{"compound": "In4AlP5", "space_group": "Imm2, #44", "method": "DFT (PBE)", "CBM effective mass [m₀]": 0.08}
{"compound": "ScNbO4", "space_group": "P-4m2, #115", "expt.": "ScNbO4 (monoclinic wolframite-type, P2/c): band gap 4.8 eV (powder, UV-vis diffuse reflectance)", "method": "GW (G₀W₀@PBE)", "computed Eg [eV]": 2.9}
{"compound": "PdNiGeSi", "space_group": "P2_1/m, #11", "method": "PET-OMat-S (machine-learned potential)", "minimum optical phonon frequency ω_min at the Γ point (imaginary modes negative) [1/cm]": 94.98}
{"compound": "FeRhNiAl", "space_group": "Pmmm, #47", "method": "r2SCAN meta-GGA", "remark": "doubtful: it includes the strain energy of another functional's geometry", "formation energy [eV per atom]": -0.5}